Simulation summary

Within DFT-LDA, the (010) surface of InAlN2 (Pmc21) (11.6 Å film) is found to have an ionisation energy of 5.4 eV.
Within r2SCAN+rVV10, a sheet of 3R-MoS2 (R3m) (3 layers) (remark: doubtful) is found to have an ionisation energy of 5.4 eV. In the lab, MoS2 (2H monolayer, P63/mmc) shows an ionisation energy of 6.02 eV (monolayer, UPS).
Cu2AsBr(11-20) (P3m1, no. 156) (slab thickness = 7.1 Å) was studied in RPBE, where its ionisation energy equals 3.9 eV.
Within DFT (PBE), the (100) surface of ordered Sc$_{0.6}$Al$_{0.4}$N (C2/m) (13.9 Å thick film) is found to have an ionisation energy of 4.5 eV.
Within WC, the (111) surface of cuprite-type silver oxide (8.2 Å thick film) is found to have an ionisation energy of 5.1 eV.
A two-dimensional structure of BiSbI$_{6}$ was studied in DFT (PBE), where its ionisation energy equals 6.3 eV.
A two-dimensional structure of indium monotelluride (InTe) was studied in PBE0@PBE, where its ionisation energy equals 6.1 eV.
Within r2SCAN meta-GGA, the (11$\bar{2}$0) surface of Mg$_{2}$SrN$_{2}$ (P$\bar{3}$m1) (7.3 Å thick film) is found to have an ionisation energy of 3.4 eV.
The (110) surface of chalcopyrite CuGaSe2 (I-42d) (4.0 Å film) was studied in DFT (PBE), where its ionisation energy equals 5.6 eV.
Within DFT-LDA, the (11$\bar{2}$0) surface of silver indium sulfide (AgInS$_{2}$) (R$\bar{3}$m) (7.6 Å thick film) is found to have an ionisation energy of 6.6 eV.
Within DFT-LDA, a two-dimensional structure of CdI2-type hafnium disulfide (number of layers: 5) is found to have an ionisation energy of 6.4 eV.
The (001) surface of lithium aluminate (LiAlO$_{2}$) (P4$_{1}$2$_{1}$2) (4.7 Å thick film) was studied in DFT (PBE), where its ionisation energy equals 6.1 eV.
Within r2SCAN meta-GGA, the (11$\bar{2}$0) surface of In$_{2}$NAs (R3m) (7.7 Å thick film) is found to have an ionisation energy of 5.0 eV.
Within PBEsol+D3(BJ), a two-dimensional structure of antimony telluride (Sb$_{2}$Te$_{3}$) (R$\bar{3}$m) (number of layers: 3) is found to have an ionisation energy of 4.6 eV.
Within DFT-LDA, the (001) surface of SC16 aluminum arsenide (3.5 Å thick film) is found to have an ionisation energy of 5.8 eV. Experiment gives AlAs (F-43m) an ionisation energy of 6 eV.
Within DFT-LDA, a two-dimensional structure of boron nitride (BN) (P$\bar{6}$m2) (number of layers: 2) (remark: doubtful) is found to have an ionisation energy of 6.2 eV.